Computed values

B3LYP run on thiospinel CuV2S4 finished: spin moment of Cu = 0.10 μB, spin moment of V = 1.72 μB
SCAN run on MgBr2 (P-3m1) finished: volume = 27 Å³/atom
HSE06 run on YNiC2 (Amm2) finished: formation energy = -0.4 eV/atom
r2SCAN run on trirhenium nonachloride (R-3m) (remark: it relaxed far from the starting structure) finished: lattice constant a = 10.286 Å, lattice constant c = 22.206 Å; vs experiment: a = 10.33, c = 20.36 Å (diffraction)